Calculated properties

Crystal & Space group & Case & Method & Remark & Result & expt. \\
\hline
Pd₃Pt & R-3m & - & r2SCAN meta-GGA & - & density of states within about 0.2 eV of the Fermi energy 1.958 states/eV per atom; mean Fermi speed 3.024 10⁵ m/s & - \\
ordered ZnS₀.₂₅Se₀.₇₅ & Cm & - & r2SCAN meta-GGA & - & mean atomic volume 21.9 A^3/atom & - \\
HfCu2 & P6/mmm & - & DFT-LDA & - & mean atomic volume 14.0 A^3/atom & - \\
TaZrSi & I4/mmm & - & PET-MAD-S 1.6 (machine-learned potential) & - & mean atomic volume 18.2 A^3/atom & - \\
PdZn₄La & F-43m & - & TM & - & density of states within about 0.2 eV of the Fermi energy 0.614 states/eV per atom & - \\
ordered Ga₀.₅Al₀.₅P & P2/m & - & DFT (PBEsol) & without LO-TO splitting & highest optical phonon frequency at Γ 464 cm^-1 & - \\
AgCuSc2S4 & I-42m & - & DFT (PBEsol) & - & hole effective mass m_h* harmonically averaged over directions 1.162 m_0; Hill shear modulus 10.04 GPa; Hill-averaged Young's modulus 28.79 GPa; second-order elastic constant C11 87.97 GPa; second-order elastic constant C12 77.02 GPa; second-order elastic constant C13 64.40 GPa & - \\
RhLa₂ & R-3m & - & HSE06 hybrid DFT & - & lowest zone-center optical phonon frequency (negative if imaginary) 69.16 cm^-1 & - \\
Ti₃PtTa₂ & R-3m & - & HSE06 hybrid DFT & - & density of states within about 0.2 eV of the Fermi energy 0.348 states/eV per atom & - \\
LiO₂Cl & C2/c & - & DFT (PBEsol) & - & mean atomic volume 12.0 A^3/atom & LiO2Cl (P42/ncm): volume 14.35 Å³/atom (293 K, diffraction) \\
Ba₃P₂O₂Se₆ & P-3m1 & +1.5% biaxial strain parallel to (0001), zero out-of-plane strain & DFT (PBEsol) & - & calculated band-gap energy 0.87 eV & - \\
Zn₄Au & I4/mmm & - & DFT (PBEsol) & - & density of states within about 0.2 eV of the Fermi energy 0.241 states/eV per atom & - \\
BaPbLu4O8 & Amm2 & -1.5% biaxial strain in the (001) plane & DFT (PBEsol) & - & energy relative to the unstrained structure 4.570 meV atom⁻¹; average in-plane normal stress (+ tensile, − compressive) -3.426 GPa & - \\
Sn₃Ti₂S₁₀ & P-3m1 & - & HSE06+D3(BJ) & - & calculated band-gap energy 1.10 eV & - \\
ordered PtSe₁.₅Te₀.₅ & P3m1 & +2% [1-100] uniaxial strain & HISS & - & density of states within about 0.2 eV of the Fermi energy 0.142 states/eV per atom & - \\
V₂Cd₂O₇ & C2/m & - & PET-OMAD-S (machine-learned potential) & - & Hill shear modulus 26.33 GPa; Hill-averaged Young's modulus 72.07 GPa; ν_H 0.368; polycrystalline longitudinal sound velocity 5.166 km s⁻¹; polycrystalline shear wave velocity 2.358 km s⁻¹; elastic Debye temperature θ_D 328.4 K & - \\
Tl₂CuAgS₄ & I-42m & +1.2% biaxial strain parallel to (001) & DFT (PBEsol) & - & mean atomic volume 23.4 A^3/atom & - \\
Co₄Lu₂GdLaSi₄ & Imm2 & - & DFT (PBEsol) & - & mean atomic volume 17.0 A^3/atom & - \\
fluorite-type PtAl2 & Fm-3m & -3.6% uniaxial strain along [001] & HSE12s & - & lowest zone-center optical phonon frequency (negative if imaginary) 239.0 cm^-1 & - \\
half-Heusler GaPtTa & - & - & PET-OMAD-S (machine-learned potential) & - & compression modulus 183 GPa & - \\
CuAl6Si2 & P-62m & - & DFT (PBEsol) & - & formation energy from the elements -0.02 eV/atom & - \\
Sn5Ge2Pb3 & Imm2 & - & HISS & - & mean atomic volume 33.6 A^3/atom & - \\
orthorhombic CuGeO3 & Pmma & - & PBEsol+DMFT & not the ground state & max. long-lived d moment (PM state) 0.862 μ_B; largest instantaneous d-shell magnetic moment 0.940 μ_B & - \\
CoMnZrGe & F-43m & +1.5% biaxial strain parallel to (001) & HSE06 hybrid DFT & without LO-TO splitting & highest optical phonon frequency at Γ 278 cm^-1 & - \\